First-principles data

| compound | space group | system | method | remark | result | measured |
|---|---|---|---|---|---|---|
| rhombohedral Sc$_{4}$CuAuZnAl | R$\bar{3}$m | superlattice with 2/2 periodicity | HSE | - | density of states within about 0.4 eV of the Fermi level 0.512 states/eV per atom | - |
| monoclinic ordered GaP$_{0.5}$Sb$_{0.5}$ | Cm | - | GGA-PBEsol | - | volume 24.0 Å³/atom | - |
| 3R-NbS2 | R3m | - | r2SCAN+D3(BJ) | - | density of states within about 0.4 eV of the Fermi level 0.695 states/eV per atom | - |
| La2FeRuAl6 | P4/mmm | 1 + 1 superlattice | AM05 | - | calculated band gap 0.00 eV | - |
| tetragonal ordered Cr$_{2}$As$_{0.5}$P$_{0.5}$ | P4/nmm | superlattice with 2/2 periodicity | GGA-PBEsol | not the ground state | density 6.266 g/cm³; mean distance to the nearest neighbour 2.367 Å; lattice constant a 3.879 Å; lattice constant c 11.06 Å; mean distance from P to its 8 nearest neighbours 2.342 Å; mean distance from As to its 8 nearest neighbours 2.422 Å | - |
| trigonal Bi$_{2}$O$_{3}$ | P$\bar{3}$m1 | - | SevenNet-0 (machine-learned potential) | - | volume 15.7 Å³/atom | Bi2O3 (P-421c): volume 16.91 Å³/atom (diffraction) |
| tetragonal ordered NbCo$_{2}$Al$_{0.5}$Ga$_{0.5}$ | P4/mmm | superlattice with 1/1 periodicity | r2SCAN+SOC | - | net magnetic moment 0.50 μB/atom | - |
| orthorhombic ordered CaCd$_{0.5}$Zn$_{0.5}$S$_{2}$ | Pmm2 | - | SOGGA | - | formation energy -1.18 eV/atom | - |
| Ca2Sn2AsP | P4mm | - | PET-OMAD-S (machine-learned potential) | - | elastic constant C44 9.38 GPa; Poisson's ratio (Hill average) 0.311; longitudinal speed of sound in a polycrystal 3.992 km/s; transverse speed of sound in a polycrystal 2.092 km/s; elastic Debye temperature 236.2 K | - |
| orthorhombic CaMnO$_{2}$ | Pmmn | superlattice with 2/2 periodicity | SevenNet-0 (machine-learned potential) | - | volume 12.7 Å³/atom | - |
| monoclinic ordered Pd$_{2}$Al$_{1.5}$Ga$_{1.5}$ | P2/c | superlattice with 2/2 periodicity | PET-OMat-S (machine-learned potential) | - | shear modulus (Hill average) 44.77 GPa; Young's modulus (Hill average) 118.4 GPa; Poisson's ratio (Hill average) 0.323; longitudinal speed of sound in a polycrystal 4.887 km/s; transverse speed of sound in a polycrystal 2.501 km/s; elastic Debye temperature 326.9 K | - |
| BaSrCuO3 | Pmmn | 2 + 2 superlattice | GGA-PBEsol | - | density of states within about 0.4 eV of the Fermi level 0.124 states/eV per atom; spin polarisation near the Fermi level 7.24 % | - |
| cubic TiFeIrGa | F$\bar{4}$3m | - | r²SCAN | - | formation energy -0.62 eV/atom | - |
| hexagonal K$_{2}$ScInO$_{4}$ | P$\bar{6}$m2 | superlattice with 2/2 periodicity | DFT-LDA | - | mean electron effective mass 0.48 m_e | - |
| cubic Nb$_{6}$CoRh | Pm$\bar{3}$ | superlattice with 1/1 periodicity | GGA-PBEsol | - | volume 16.2 Å³/atom | - |
| Ga2AsP | Pmc21 | 1 + 1 superlattice | HSE | - | mean distance from As to its 4 nearest neighbours 2.449 Å | - |